LaMnSi2 (space group Cmcm), -2% biaxial strain in the (100) plane / PET-OMat-S (machine-learned potential) / V/N: 18.1 Å³ per atom; vs expt.: unstrained LaMnSi2 (Cmcm): volume 18.86 Å³/atom (293 K, diffraction)